1. monoclinic C2H4N2S2 [P2_1/c]: vdW-DF2 electron effective mass 1.20 m_0
2. tetragonal YCu2Si2 [I4/mmm], P = 16 GPa: DFT-PBEsol a-axis length 3.790 Å, length of lattice vector c 9.624 Å, density 6.539 g cm⁻³, avg. NN distance r_NN 2.399 Å, average Y-site bond length (16 nearest neighbors) 2.985 Å
3. orthorhombic ScBi2Sb [Cmc2_1]: MACE-MPA-0 (machine-learned potential) (remark: doubtful: it relaxed to a cell whose proportions differ from the given one's by over 8%) lowest optical phonon frequency at Γ (imaginary shown as negative) 22.52 1/cm
4. tetragonal Ti4AgAl5 [P4/mmm]: DFT-PBEsol reflectivity R(λ = 589 nm) 52.93 %, n(589 nm) 3.312, extinction coefficient k at 589 nm 3.091, n(193 nm) 1.328, extinction coefficient k at 193 nm 2.653
5. Na4IrS4 [C2/m]: DFT (r2SCAN) (remark: not the ground state) mean atomic volume 22.0 Å3/atom
6. rhombohedral CdCr2GeO6 [R3]: hybrid DFT (HSE06) (remark: doubtful) directional harmonic mean hole mass ⟨1/m_h*⟩⁻¹ 4.235 m_0
7. orthorhombic Ga2Te5 [Cmc2_1], +0.8% uniaxial deformation along [100]: GW (G0W0@r2SCAN) computed E_gap 1.34 eV [experiment: Ga2Te5 (I4/m): smallest direct gap = 1.36 eV (film, optical absorption corrected for scattering)]
8. orthorhombic ordered Cd0.75Hg0.25Se0.25S0.75 [Amm2]: DFT (r2SCAN) mean atomic volume 26.5 Å3/atom
9. hexagonal TiPo [P6_3/mmc]: DFT (r2SCAN) formation enthalpy -0.05 eV atom⁻¹
10. Cu2BiScSe4 [I-42m]: hybrid DFT (HSE06) strong-absorption edge at α = 10 × 10⁴ cm⁻¹ 1.938 eV, reflectivity R(λ = 589 nm) 32.13 %, n(589 nm) 3.347, extinction coefficient k at 589 nm 0.911, n(193 nm) 1.781, extinction coefficient k at 193 nm 1.682
11. alpha-NiMoO4 [C2/m], +2.4% (100) biaxial strain, out-of-plane dimension fixed: B3PW91 computed E_gap 4.38 eV [experiment: unstrained NiMoO4 (C2/m): band gap = 2.2 eV]
12. cubic Fe3Rh [Fm-3m]: v2-sregTM mean density of states in a window of roughly ±0.2 eV centred on E_F 0.477 states/eV per atom, average Fermi velocity 3.454 10⁵ m/s, spin polarisation in the vicinity of the Fermi level -15.58 %, highest spin magnetic moment among all atomic sites 2.868 μ_B